Simulation summary

We ran r2SCAN+D3(BJ)-ATM on C₂H₆S₂ (#19) (+4.5% shear strain between [100] and [010]) and found that its calculated bandgap is 4.38 eV.

We ran SG4 on the Lu-Ni-Ga-Al compound LuNi₄Ga₂Al (#166) (-1% biaxial strain in the (10-10) plane) and found that its DOS near EF (about ±0.2 eV) is 0.491 states/eV per atom.

When the zinc antimonide Zn₃Sb₂ (#167) is calculated with DFT (PBEsol), the DOS near EF (about ±0.2 eV) is 0.116 states/eV per atom and the total-energy difference E − E_C2/m is 25.89 meV/atom.

We ran SOGGA on Pt5Se6Te4 (P-3m1) (remark: doubtful: it includes the strain energy of another functional's geometry) and found that its formation energy is -0.38 eV per atom.

We ran DFT (PBEsol) on the Hf-Co-In compound Hf₂CoIn (#123) (spins ferromagnetic) and found that its magnetic moment is 0.21 μ_B/atom.

When As4N6O (Pnnm) is calculated with r2SCAN+D4, the V/N is 15.8 Å^3/atom.

When VLiPO (#51) is calculated with r2SCAN meta-GGA, the V/N is 13.3 Å^3/atom.

When BaSrCa₄P₂Bi₂ (#107) is calculated with HSE06 hybrid DFT, the calculated bandgap is 1.60 eV.

We ran WC on the manganese tungsten carbide MnWC₂ (#194) (on the lattice of MnWN2) and found that its DOS near EF (about ±0.2 eV) is 0.489 states/eV per atom and its largest on-site spin moment is 0.549 μB.

When LaSc3As4 (Cmmm) (on the lattice of LaY3As4) is calculated with r2SCAN meta-GGA, the average distance from each atom to its closest neighbor is 2.907 angstrom and the mean distance between the scandium site and the 6 closest atoms is 2.927 angstrom.

In experiments on unstrained Sr2NiWO6 (I4/m), the volume is 12.22 Å³/atom (diffraction). We ran r2SCAN meta-GGA on the strontium nickel tungsten oxide Sr₂NiWO₆ (#87) (-2% uniaxial strain along [001]) and found that its V/N is 12.2 Å^3/atom.

When BNH₅Cl (#36) is calculated with rev-vdW-DF2, the median optical excitation energy is 10.30 eV.